Ga5AlPSb5 in P1, no. 1, arsenic substitutional on antimony (site 5 of 5), 1-in-10 replacement; rev-vdW-DF2 (remark: doubtful: it includes the strain energy of another functional's geometry); substitution energy E_sub -0.44 eV
Zr2B in R-3m, no. 166, sulfur substitutional on boron, 1-in-8 replacement; AM05 (remark: doubtful: it includes the strain energy of another functional's geometry); substitution energy E_sub 2.02 eV
ScNiAl4 in P2_1/m, no. 11; r²SCAN; lattice constant a 3.955 Å; b-axis length 6.530 Å; unit cell dimension c 7.695 Å
SrSnO3 in Imma, P substituting for O (4-fold site), 16.7% P; PBEsol; theoretical HOMO-LUMO gap 0.000 eV
Sc5SnBi4 in I4/m, no. 87, (001)-oriented surface, 8.9 Å thin film; r²SCAN; WF 4.51 eV
In6Al2P5Sb3 in Pm; PBEsol; theoretical HOMO-LUMO gap 0.000 eV
Pd3Ag in Cmmm, no. 65, cadmium substitutional on palladium (next to 4 Ag and 8 Pd), 1-in-27 replacement; SCAN+rVV10 (remark: doubtful: it includes the strain energy of another functional's geometry); substitution energy E_sub -1.05 eV
Ti2TlC in P6_3/mmc, no. 194, boron substitutional on carbon, 1-in-8 replacement; HSE06 (remark: doubtful: it includes the strain energy of another functional's geometry); substitution energy E_sub 1.19 eV
Hf4NiSi in I422, no. 97; r²SCAN; lattice constant a 6.416 Å; unit cell dimension c 5.318 Å
Mg4PdAu2, (0001) film, about 15 Å thick (on the ordered crystal's own axes), with Ag for the outermost Mg; PBEsol; nearest-neighbor distance averaged over all atoms 2.697 Å; vertical distance between the top and bottom atoms 12.53 Å; nearest-neighbour separation between a substitutional atom and the host film 2.721 Å
Ga4AlSb5 in I-4, no. 82, (100)-oriented surface, 4.8 Å thin film; PBEsol; nearest-neighbor distance averaged over all atoms 2.693 Å; distance between the top and bottom atomic planes of the slab 4.081 Å; min. internuclear distance 2.663 Å
BaGa in I4/mmm, no. 139; r²SCAN; V/N 32.1 A^3/atom
ZrTiB4 in P6/mmm, no. 191, (11-20)-oriented surface, 7.7 Å thin film; PBEsol; WF 4.27 eV
monoclinic GeO2; HSE06; V/N 9.1 A^3/atom [experimental value: GeO2 (P42/mnm): volume 9.26 Å³/atom (diffraction)]
Y8GeP3Te4 in R-3m, no. 166; HSE06; mean density of states in a window of roughly ±0.4 eV centred on EF 0.278 states/eV per atom
2H-TaSe2 in P63/mmc, Ru substituting for Ta, 1 in 8; r2SCAN+D3(BJ); lattice constant a 3.424 Å; unit cell dimension c 12.96 Å; average distance from the impurity site to the 6 nearest atoms 2.535 Å; ΔV/V (per-atom volumes) -1.396 %
IrAsTe in Pmn2_1, no. 31, (100)-oriented surface, 17.7 Å thin film; PET-OMat-S+D3(BJ) (machine-learned potential); E_surf 1.66 J m-2
LaIrCoO6 in P312, no. 149, (11-20)-oriented surface, 10.1 Å thin film; HSE06 (remark: doubtful: this k-mesh is coarse for a metal); E_vac − E_VBM 6.89 eV
Cd3HgS2Se2 in R3m, no. 160; PBEsol; elastic tensor component C33 88.28 GPa; elastic tensor component C44 13.57 GPa; Poisson's ratio (Voigt–Reuss–Hill average) 0.369; vL (polycrystal) 3.607 km/s; transverse acoustic velocity vT in polycrystalline form 1.643 km/s; Debye temperature from elastic constants 184.8 K
Fe8Pt in I4/mmm, no. 139, neutral platinum-on-iron antisite (next to 12 Fe and 2 Pt), iron-rich, 27 atoms/cell; r²SCAN; energy of formation 0.91 eV
Mn4FeNi15 in P4/mmm, no. 123; PBEsol; mean density of states in a window of roughly ±0.4 eV centred on EF 1.009 states/eV per atom; near-EF spin polarization 6.02 %; max. atomic spin moment ms 3.135 Bohr magnetons
Ca2PtAl3 in R-3m, Mg substituting for Ca, 6.25% Mg; HSE12s; mean density of states in a window of roughly ±0.4 eV centred on EF 0.368 states/eV per atom
Ca2IrRhSi2 in P2_1/m, no. 11; r²SCAN; ΔEf -0.89 eV atom⁻¹
Ta2Mo4BC3 in Amm2, no. 38; r²SCAN; mean shortest distance from C to any other atom 2.263 Å